According to TASK, MgRbAs (P4/nmm, #129) has a hole conductivity effective mass (directional harmonic mean) of 0.751 m_0. At the DFT-HSE06 level, Al2Mg3S6 (R3, #146) shows a theoretical smallest valence-to-conduction band gap at the same k-point of 4.139 eV, an isotropic shear modulus μ (Hill approximation) of 20.69 GPa, a polycrystalline Young's modulus (Hill) of 53.42 GPa, a single-crystal elastic constant C11 of 68.38 GPa, a single-crystal elastic constant C12 of 28.14 GPa and a single-crystal elastic constant C13 of 27.54 GPa. At the DFT-HSE06 level, MnSe2 (R-3m, #166) shows a total magnetic moment per atom of 1.00 Bohr magnetons per atom. In experiments on MnSe2 (P-3m1), the saturation moment per atom is 1.3 μB (monolayer, film, approximate, MBE-grown on GaSe-seeded GaAs). According to rVV10, NbS2 (R-3m) (-3% uniaxial strain along [11-20], other dimensions held) has a mean density of states in a window of roughly ±0.2 eV centred on EF of 0.598 states/eV per atom, a Fermi velocity averaged over the Fermi surface of 4.351 10⁵ m/s, an elastic strain energy of 8.247 meV/atom and a tension-positive uniaxial stress of -4.607 GPa. At the PET-OMat-S (machine-learned potential) level, NiCa2Si3 (P-62m, #189) shows a compression modulus of 59 GPa. According to DFT-PBEsol, KRbBrI (P4/mmm, #123) ((110) plane strained biaxially by +0.8%) has an elastic strain energy of 0.486 meV/atom and a mean in-plane stress σ∥ (positive = tensile) of 0.250 GPa. At the vdW-DF level, TiZnF6 (Fm-3m, #225) shows a Hill-averaged Poisson ratio of 0.343, a polycrystalline longitudinal elastic wave velocity vl of 5.890 km s⁻¹, a transverse elastic wave velocity in the polycrystal of 2.878 km s⁻¹ and a Debye temperature from elastic constants of 384.3 K. At the PBEsol+DMFT level, Cu3Cr (Pmmn, #59) (constrained to the CrRh3 lattice) shows a largest paramagnetic-state d-shell local moment at long times of 4.147 μ_B and a largest instantaneous d-shell magnetic moment of 4.257 μ_B. At the SevenNet-0 (machine-learned potential) level, Al2In2As3Sb (Fmm2, #42) shows a cell volume per atom of 28.0 Å³/atom. According to DFT-r2SCAN, Fe2SrBaO6 (P4/mmm, #123) (sheared by +6.75% between the [001] and [100] axes) has an average nearest-neighbor distance of 2.074 angstrom, a shortest Ba–neighbor distance in the first coordination shell of 2.710 angstrom and a maximum distance from Ba to its first-shell neighbors of 2.881 angstrom. At the PET-OMat-S (machine-learned potential) level, InHf4C2As (P-6m2, #187) shows a heat of formation of -0.87 eV per atom. At the DFT-r2SCAN level, Al12MoNb2 (Cm, #8) shows a cell volume per atom of 16.5 Å³/atom. According to rev-vdW-DF2, WMo2S2Se4 (Cm) has a hole conductivity effective mass (directional harmonic mean) of 0.900 m_0. At the rSCAN level, BiMgKF6 (P312, #149) (under an applied pressure of 3 GPa) shows a CBM effective mass of 1.38 m_0. According to PET-MAD-S 1.6 (machine-learned potential), V2Zr2C3N (R-3m, #166) (constrained to the Ti2V2C3N lattice) has a single-crystal elastic constant C44 of 311.2 GPa, a Hill-averaged Poisson ratio of 0.249, a polycrystalline longitudinal elastic wave velocity vl of 9.875 km s⁻¹, a transverse elastic wave velocity in the polycrystal of 5.706 km s⁻¹ and a Debye temperature from elastic constants of 893.1 K. According to DFT-PBEsol, A15 Mo3Pt (Pm-3n) (at 5 GPa) has a cell volume per atom of 15.0 Å³/atom. When Mo3Pt (Pm-3n) at ambient pressure is measured, the volume is 15.50 Å³/atom (diffraction). At the BEEF-vdW level, 1T-Nb2CS2 (P-3m1, #164) (under an applied pressure of 1 GPa) shows a cell volume per atom of 16.4 Å³/atom. Measurements on Nb2CS2 (P-3m1) at ambient pressure find a volume of 15.82 Å³/atom (diffraction). At the DFT-HSE06 level, Ag6Si (P4/mmm, #123) shows a heat of formation of 0.12 eV per atom. According to WC, Al2NP (Pmn21) has a cell volume per atom of 14.6 Å³/atom. According to r²SCAN+SOC, MgZnLa2Al2 (Immm) has a cell volume per atom of 25.0 Å³/atom. At the r²SCAN+D3(BJ) level, C6NH6Br3 (P2_1/m, #11) ((001) plane strained biaxially by -2%) shows a cell volume per atom of 13.4 Å³/atom. In the lab, unstrained C6NH6Br3 (P21/m) shows a volume of 14.00 Å³/atom (133 K, diffraction). According to r²SCAN+D3(BJ), C20H20F6O4PS12 (P-1, #2) (under an applied pressure of 3 GPa) has a mean density of states in a window of roughly ±0.4 eV centred on EF of 0.059 states/eV per atom. At the PET-OMAD-S (machine-learned potential) level, Bi3Sb2Se (Immm, #71) shows a heat of formation of -0.06 eV per atom. At the r²SCANh level, Zn3Hg2SSe4 (R3m, #160) shows a theoretical E_gap of 0.83 eV. According to HISS, Cr8TaZr3 (R3m, #160) has a mean density of states in a window of roughly ±0.4 eV centred on EF of 0.389 states/eV per atom. At the DFT-r2SCAN level, Ti3Sb (Pm-3n, #223) ((001) plane strained biaxially by -2.4%) shows a mean density of states in a window of roughly ±0.2 eV centred on EF of 1.543 states/eV per atom, an elastic strain energy of 17.51 meV/atom and a mean in-plane stress σ∥ (positive = tensile) of -6.590 GPa. According to rev-vdW-DF2, FeCl2 (R-3m) has a single-crystal elastic constant C12 of 21.76 GPa, a single-crystal elastic constant C13 of 11.17 GPa, a single-crystal elastic constant C33 of 34.15 GPa, a single-crystal elastic constant C44 of 6.52 GPa, a maximum site-projected spin moment of 3.498 μ_B and a Hill-averaged Poisson ratio of 0.281. In the lab, FeCl2 (R-3m) shows an ordered moment of 4.5 μB (CdCl2 type, for Fe, extrapolated to 0 K). According to MACE-MPA-0 (machine-learned potential), CdPb3Se4 (P4/mmm, #123) ((100) plane strained biaxially by -2%) has a cell volume per atom of 28.0 Å³/atom. At the TM level, VPtS3Se (P3m1) (spins alternating (10-10) planes) shows a theoretical E_gap of 0.00 eV. According to DFT-r2SCAN, LiS8 (Cm, #8) has a length of lattice vector a of 10.24 angstrom, a b of 7.835 angstrom, a cell length c of 6.197 angstrom, a density of 2.194 g cm⁻³, an average nearest-neighbor distance of 1.963 angstrom and a lattice parameter β (conventional cell) of 126.7 °. According to DFT-r2SCAN, Al2PtTi (P4/mmm, #123) (constrained to the TiNiAl2 lattice) has an average nearest-neighbor distance of 2.608 angstrom and a mean distance between the platinum site and the 8 closest atoms of 2.577 angstrom. According to DFT-PBEsol, orthorhombic In2Ba2O5 (under uniaxial strain of +2% in the [010] direction) (remark: doubtful) has a hole conductivity effective mass (directional harmonic mean) of 0.759 m_0.